Computed values

1. Ge5Si4Sn (R3m, no. 160), -0.8% strain applied along the [0001] axis: DFT-PBE density of states within about 0.2 eV of the Fermi level 0.058 states/eV per atom
2. S6Sn3Te2Zr (Cm, no. 8): PET-OMAD-S (machine-learned potential) bulk modulus 34 GPa
3. Mg6Cu16Si7-type Ge7Ni16Ta6: DFT-PBE magnetic moment 0.0 μB/atom
4. SSe4Zn5 (R3m, no. 160), (0001) biaxial strain, ε = +1%: DFT (r2SCAN) calculated band gap 1.9 eV [experiment: ZnS0.2Se0.8 (P63mc): band gap = 2.84 eV (nanostructure, UV-vis absorption edge)]